[DFT-r2SCAN] (001)-oriented orthorhombic NiAl2 surface (space group Immm), 8.0 Å thin film (remark: doubtful: it includes the strain energy of another functional's geometry): surface formation energy = 1.8 J/m²
[DFT-PBE] (100)-oriented β-MnO2 surface (space group P42/mnm), 8.9 Å thin film (remark: not the ground state): density of states within about 0.2 eV of the Fermi energy = 0.276 states/eV per atom, maximum local spin moment = 2.468 Bohr magnetons
[GFN1-xTB (tight binding)] cubic AlAs: longitudinal sound speed in the polycrystalline material = 5.156 km s⁻¹, shear sound speed (polycrystalline) = 2.655 km s⁻¹, Debye temperature from elastic constants = 317.4 K [expt.: longitudinal speed of sound 5.7 km/s (approximate, derived from GaAs/AlAs superlattice line frequencies with elastic model, along growth axis, Raman folded acoustic phonons), Debye temperature 417 K (sphalerite)]
[DFT-PBE] cubic Pt (space group Fm-3m): Voigt–Reuss–Hill shear modulus = 54.24 GPa, isotropic Young's modulus in the Voigt–Reuss–Hill (VRH) scheme = 151.7 GPa, elastic stiffness coefficient c11 = 307.8 GPa, elastic stiffness coefficient c12 = 220.6 GPa, elastic stiffness coefficient c44 = 62.75 GPa, Hill-averaged Poisson ratio = 0.399 [expt.: shear modulus 61 GPa (polycrystal, 291 K, pure, cast), Young's modulus 170 GPa (fcc), C11 346.7 GPa (cubic, single crystal), C12 251 GPa (cubic, single crystal, 298 K), C44 76.5 GPa (fcc), Poisson's ratio 0.39 (298 K, annealed)]
[SCAN] HfZrSeO5, sheet: computed band gap = 0.9 eV
[DFT (LDA)] MgSn (space group Pmmn) (remark: doubtful): average Fermi velocity = 8.946 10⁵ m/s
[rVV10] CdI2-type MgCl2, 2D sheet, 1-layer: cleavage energy Ecl = 0.2 J/m²
[DFT-PBE] LaLuO3 (space group P3m1): computed largest spacing between adjacent energy levels near the Fermi level = 4.193 eV, computed gap between the highest occupied and lowest unoccupied levels = 4.193 eV [expt.: LaLuO3 (Pnma): optical gap 5.6 eV (at an unstated temperature, on a single crystal)]
[DFT-PBE] trigonal Nb2C (space group P-3m1), C-site N, x_N = 25%: density of states within about 0.4 eV of the Fermi energy = 0.457 states/eV per atom
[vdW-DF-cx] Zr2TiSe6 (space group C2/m), Ta substituting for Zr, 1 in 6 (remark: doubtful: it includes the strain energy of another functional's geometry): substitution energy E_sub = 2.0 eV
[DFT-PBE] Sc2InAl2N5 (space group R-3m): lattice parameter a = 3.104 Å, unit cell dimension c = 38.10 Å
[rVV10] rhombohedral SnCdSeTe (space group R3m), Sn-site In, substituted fraction x = 1/7: substitution energy E_sub = 0.0 eV
[vdW-DF-cx] β-Nb2N (space group P-31m), neutral O interstitial, 27-atom cell: density of states within about 0.4 eV of the Fermi energy = 0.480 states/eV per atom
[SevenNet-l3i5 (machine-learned potential)] tetragonal Zr2GeSiO8 (space group I-4), neutral vacant O site (next to 1 Ge), 24 atoms per supercell, pure elements as reference: E_f = 3.7 eV
[r2SCAN+D3(BJ)] rhombohedral InSb3Te6 (space group R3m), Te-site I (site 2 of 6), substituted fraction x = 1/24 (remark: doubtful): density of states within about 0.4 eV of the Fermi energy = 0.175 states/eV per atom
[LDA (VWN)] (001)-oriented tetragonal WGe2 surface (space group I4/mmm), 16.6 Å thin film (remark: doubtful: it includes the strain energy of another functional's geometry): surface formation energy = 1.9 J/m²